DFT results

We ran HSEsol on Li2SrCaMgSiN4 (P21/m) and found that its theoretical minimum direct band gap is 3.22 eV, its theoretical electronic band gap E_g with SOC included is 2.85 eV, its mass density is 3.52 g cm⁻³ and its energy relative to competing phases is 54 meV per atom.

We ran HSE06+D3 on InS3Sb (Pnma, no. 62) and found that its theoretical minimum direct band gap is 2.16 eV, its theoretical electronic band gap E_g with SOC included is 2.01 eV, its mass density is 4.92 g cm⁻³ and its energy relative to competing phases is -12 meV per atom.

We ran r2SCAN meta-GGA on Ga3IrMg2O8 (R-3m, no. 166) and found that its theoretical minimum direct band gap is 2.53 eV.

When BaN2Sn (P2_12_12_1, no. 19) is calculated with HSE06 hybrid DFT, the theoretical minimum direct band gap is 2.67 eV and the theoretical electronic band gap E_g with SOC included is 2.63 eV.

We ran HSE06 hybrid DFT on BiAlGeO6 (P312) and found that its theoretical minimum direct band gap is 1.42 eV and its theoretical electronic band gap E_g with SOC included is 1.44 eV.

When ordered In0.75Al0.25As (R3m, no. 160) is calculated with HSE06 hybrid DFT, the theoretical minimum direct band gap is 0.78 eV, the theoretical electronic band gap E_g with SOC included is 0.66 eV, the mass density is 5.16 g cm⁻³ and the energy relative to competing phases is 21 meV per atom.

When F2MoO4Sn (P-1, no. 2) is calculated with HSE06 hybrid DFT, the theoretical minimum direct band gap is 4.84 eV and the theoretical electronic band gap E_g with SOC included is 4.69 eV.

When AsLiO3 (Pnna, no. 52) is calculated with r2SCAN+rVV10, the theoretical minimum direct band gap is 3.36 eV.

When CoMg3O4 (I-43m, no. 217) is calculated with r2SCAN+U, the theoretical minimum direct band gap is 2.96 eV.

We ran HSE06 hybrid DFT on BiCrO3 (R3c, no. 161) and found that its theoretical minimum direct band gap is 3.74 eV.

When CaLiMg3N4Y (P1, no. 1) is calculated with HSE06 hybrid DFT, the theoretical minimum direct band gap is 3.28 eV and the theoretical electronic band gap E_g with SOC included is 3.18 eV.

We ran HSE06 hybrid DFT on N2SrTi (P4/nmm, no. 129) and found that its theoretical minimum direct band gap is 1.96 eV. As measured, it has a band gap of 1.63 eV (polycrystal, optical absorption edge).

We ran HSE06+D3 on Br3CsSi (R3m, no. 160) and found that its theoretical minimum direct band gap is 1.48 eV, its theoretical electronic band gap E_g with SOC included is 1.47 eV, its mass density is 3.96 g cm⁻³ and its energy relative to competing phases is 132 meV per atom.

We ran HSE06 hybrid DFT on Cu2Se2Zn (P-4m2, no. 115) and found that its theoretical minimum direct band gap is 0.55 eV and its theoretical electronic band gap E_g with SOC included is 0.46 eV.

We ran HSE06 hybrid DFT on Cu2BeGeS4 (Pmn21) and found that its theoretical minimum direct band gap is 1.99 eV, its theoretical electronic band gap E_g with SOC included is 1.90 eV, its mass density is 4.03 g cm⁻³ and its energy relative to competing phases is 7 meV per atom.

We ran r2SCAN meta-GGA on Al6Mg19O28 (R-3m, no. 166) (without spin polarization) and found that its theoretical minimum direct band gap is 5.64 eV.